Crystal, Symmetry, System, Method, Remark, Result, experimental value
PtHfSe2Te2, "P2/m, no. 10", -, PBE, doubtful, density of states within about 0.2 eV of the Fermi level 0.275 states/eV per atom, -
AlH3, R-3c, -2.25% biaxial strain in the (10-10) plane, PBEsol, without LO-TO splitting, top optical phonon 1962 cm⁻¹, -
Cd7HgS8 (cadmium mercury sulfide), "Cm, no. 8", (010) in-plane biaxial strain of +2%, PBEsol, -, volume 25 Å³ per atom, -
MgPb2Se2Te, "P-3m1, no. 164", [0001] axis strained uniaxially by +1.6%, PBEsol, without LO-TO splitting, top optical phonon 212 cm⁻¹, -
HfTiZr2O8 (hafnium titanium zirconium oxide), "I-42m, no. 121", [001] axis strained uniaxially by +0.75%, r2SCAN, -, mean transverse strain -0.129 %, -
Sc3AlGe (scandium aluminum germanide), "Pm-3m, no. 221", -, PBE, -, volume 25 Å³ per atom, -
Ba2SrPbO (barium strontium lead oxide), "P4/mmm, no. 123", (001) in-plane biaxial strain of +2.4%, PET-MAD-S 1.6 (machine-learned potential), -, "energy relative to the unstrained cell 8.068 meV/atom; mean in-plane stress, positive in tension 1.715 GPa", -
Ti4CN3, "Pmmm, no. 47", -, PBEsol, -, energy of formation -1.7 eV per atom, -
Nb (niobium), -, -, r2SCAN, -, bulk modulus 177 GPa, bulk modulus = 170.3 GPa (bcc)
zircon-type thulium vanadate, -, [110] axis strained uniaxially by +1%, PBE, -, volume 13 Å³ per atom, unstrained TmVO4 (I41/amd): volume = 12.66 Å³/atom (diffraction)
AlGa5N5P, "P3m1, no. 156", under +2.25% shear between [1-100] and [11-20], PBEsol, -, density of states within about 0.4 eV of the Fermi level 0.051 states/eV per atom; energy relative to the unstrained cell 1.803 meV/atom; shear stress 2.076 GPa, -
ZrTa2MoSi8 (zirconium tantalum molybdenum silicide), "C222, no. 21", -, PET-OMAD-S (machine-learned potential), -, shear modulus (Hill average) 112.7 GPa; Young's modulus (Hill average) 275.6 GPa, -
BVSi2, "R3m, no. 160", 8 GPa, revTPSS, -, density of states within about 0.2 eV of the Fermi level 0.437 states/eV per atom; mean Fermi velocity 4.790 10⁵ m/s, -
TiAu2 intermetallic, "I4/mmm, no. 139", +1.6% biaxial (001) strain at constant perpendicular cell length, PBEsol, -, calculated band gap 0.0 eV, -
Au4NF, "P-43m, no. 215", 5 GPa, PBEsol, -, calculated band gap 0.0 eV, -
MgHg2S2Se, P3m1, -, LDA, -, volume 25 Å³ per atom, -